| compound | symmetry | case | functional | result | expt. |
|---|---|---|---|---|---|
| cubic AlLiPdZr | F-43m | - | HSE06 | theoretical smallest valence-to-conduction band gap at the same k-point 1.448 eV | - |
| tetragonal AuLa2LiO2Te2 | P-4m2 | +0.75% isotropic strain within the (001) plane | HISS | theoretical smallest valence-to-conduction band gap at the same k-point 2.523 eV; E(ε) − E(0) 0.969 meV per atom; mean biaxial stress (tension positive) 0.945 GPa | - |
| rhombohedral Al2Sb2Sr | R-3m | - | HSE06 | theoretical smallest valence-to-conduction band gap at the same k-point 0.923 eV | - |
| monoclinic Al2InN4Sc | C2/m | - | PBEsol | theoretical smallest valence-to-conduction band gap at the same k-point 2.072 eV | - |
| trigonal CdMgSSe | P3m1 | +1% isotropic strain within the (0001) plane | evGW0@r²SCAN | theoretical smallest valence-to-conduction band gap at the same k-point 2.622 eV | - |
| Sn2Be2SSe3 | P3m1 | - | GW (G₀W₀@HSE06) | theoretical smallest valence-to-conduction band gap at the same k-point 1.100 eV | - |
| cubic Mg6O8Si | Fm-3m | - | PBEsol | theoretical smallest valence-to-conduction band gap at the same k-point 4.941 eV | - |
| cubic Ca2Pb | Fm-3m | - | HSE06 | theoretical smallest valence-to-conduction band gap at the same k-point 1.209 eV | Ca2Pb (Pnma): band gap 0.46 eV (temperature dependence of resistivity) |
| tetragonal BaClO2Y | P4mm | - | DD-r²SCANH | theoretical smallest valence-to-conduction band gap at the same k-point 6.311 eV | - |
| rhombohedral Mg2STe4Zn3 | R3m | - | r²SCAN+D3(BJ)-ATM | theoretical smallest valence-to-conduction band gap at the same k-point 1.762 eV | - |
| Al2BP3 | P3m1 | -1.5% biaxial strain in the (0001) plane, other dimensions held | vdW-DF-cx | theoretical smallest valence-to-conduction band gap at the same k-point 1.362 eV | - |
| In2Ga2AsP2Sb | P2 | - | HSEsol | theoretical smallest valence-to-conduction band gap at the same k-point 0.514 eV | - |